{"formula": "F3MnTl", "sg": "Pm-3m", "xc": "SCAN", "maximum site-projected spin moment [μ_B]": 4.571, "measured": "ordered moment 4.9 μB (for Mn, neutron powder diffraction)"}
{"formula": "Ba3Cr2O8", "sg": "R-3m", "case": "+0.75% biaxial strain in the (10-10) plane", "xc": "HSE06", "maximum site-projected spin moment [μ_B]": 0.772}